Simulation summary

Calculations on PbHfO3 in R3m, no. 160 with PBE yield a density of 9.861 g/cm³, a mean distance to the nearest neighbour of 2.128 Å, a lattice constant a of 5.879 Å, a lattice constant c of 7.319 Å and a mean distance from the Hf site to its 6 nearest neighbours of 2.100 Å.
With PBEsol, we obtain for ZnCr2O4 in I41/amd, no. 141 a density of 5.489 g/cm³, a mean distance to the nearest neighbour of 1.958 Å, a lattice constant a of 5.889 Å, a lattice constant c of 8.144 Å and a mean distance from the Zn site to its 4 nearest neighbours of 1.950 Å. Experimentally, ZnCr2O4 (I41/amd) has a = 5.888, c = 8.309 Å (5.4 K, synchrotron X-ray powder diffraction). Experimentally, ZnCr2O4 (Fd-3m) has a density of 5.29 g/cm³ (298 K).
Calculations on ordered GeS0.5Se0.5 in P4/mmm, no. 123 with rev-vdW-DF2 yield a density of 5.019 g/cm³, a mean distance to the nearest neighbour of 2.768 Å, a lattice constant a of 3.914 Å, a lattice constant c of 5.535 Å and a shortest distance from Ge to another atom of 2.768 Å.
Calculations on B2 CdAu with PBEsol yield a density of 14.06 g/cm³, a mean distance to the nearest neighbour of 2.874 Å, a lattice constant a of 3.318 Å and a mean distance from the Cd site to its 8 nearest neighbours of 2.874 Å. Experiment gives it a = 3.323 Å (high-temperature, CuZn structure). Experiment gives CdAu (trigonal, P31m) a density of 14.02 g/cm³ (298 K, X-ray density, X-ray diffraction).
With PBEsol, we obtain for Cu4InBi in F-43m, no. 216 a density of 10.19 g/cm³, a mean distance to the nearest neighbour of 2.692 Å, a lattice constant a of 7.223 Å and a mean distance from the Cu site to its first shell of neighbours of 2.742 Å.
Calculations on K2WF4Cl2 in P4/mmm, no. 123 with PBE yield a density of 3.417 g/cm³, a mean distance to the nearest neighbour of 2.455 Å, a lattice constant a of 4.234 Å, a lattice constant c of 11.09 Å and a mean distance from the W site to its 6 nearest neighbours of 2.069 Å.
With PBE, we obtain for TiRe in Cmmm, no. 65 a density of 12.77 g/cm³, a mean distance to the nearest neighbour of 2.654 Å, a lattice constant a of 3.102 Å, a lattice constant b of 4.557 Å, a lattice constant c of 4.307 Å and a mean distance from the Re site to its 14 nearest neighbours of 2.885 Å.
Calculations on RuGe in Pm-3m with PBE yield a density of 10.31 g/cm³, a mean distance to the nearest neighbour of 2.629 Å, a lattice constant a of 3.035 Å and a mean distance from the Ge site to its 8 nearest neighbours of 2.629 Å.